Task: estimate the HSE06 result for monoclinic Co2PdNi2 (space group #12).
Answer: volume 12.6 A^3/atom

Task: estimate the PBEsol result for triclinic In2Si2S3O3 (space group #1) (ε_[001] = +2%, uniaxial).
Answer: volume 17.3 A^3/atom

Task: estimate the PBEsol result for orthorhombic Sn2Pb2CGe3 (space group #25).
Answer: volume 26.4 A^3/atom

Task: estimate the SCAN+rVV10 result for ScBiSb2Te6 (space group R3m).
Answer: volume 32.3 A^3/atom

Task: estimate the r²SCAN result for cubic CrAu3 (space group #221).
Answer: volume 17.1 A^3/atom

Task: estimate the PBEsol result for tetragonal Ca3AuIn2 (space group #123).
Answer: volume 25.7 A^3/atom

Task: estimate the HSE06 result for ZnRuGa (space group Cmcm).
Answer: volume 14.0 A^3/atom

Q: What does SevenNet-0 (machine-learned potential) give for cubic MgZrPtAg (space group #216)?
A: The volume is 18.3 A^3/atom.

Task: estimate the PBEsol result for orthorhombic nickel(II) telluride (space group #63).
Answer: volume 18.8 A^3/atom
When NiTe (P63/mmc) is measured, the volume is 18.45 Å³/atom (diffraction).

Task: estimate the HSE12s result for tetragonal AgCu7 (space group #123).
Answer: volume 12.9 A^3/atom

Task: estimate the PBEsol result for monoclinic MgCdHgSnO4 (space group #8).
Answer: volume 14.9 A^3/atom

Q: What does PBEsol give for rhombohedral ordered GaP0.5Sb0.5 (space group #160) (ε_[0001] = +1.2%, uniaxial)?
A: The volume is 24.4 A^3/atom.

Q: What does PBEsol give for Mg6GeO8 (space group Fm-3m) (-3% biaxial strain in the (001) plane)?
A: The volume is 9.5 A^3/atom.

Q: What does PBEsol give for tetragonal CsNaLiTaS4 (space group #82)?
A: The volume is 26.9 A^3/atom.

Q: What does optPBE-vdW give for ZrTiW2N2 (space group Amm2)?
A: The volume is 13.4 A^3/atom.

Task: estimate the PBEsol result for MgHg4Se4Te (space group I-4m2) (+3.6% biaxial strain in the (001) plane).
Answer: volume 29.7 A^3/atom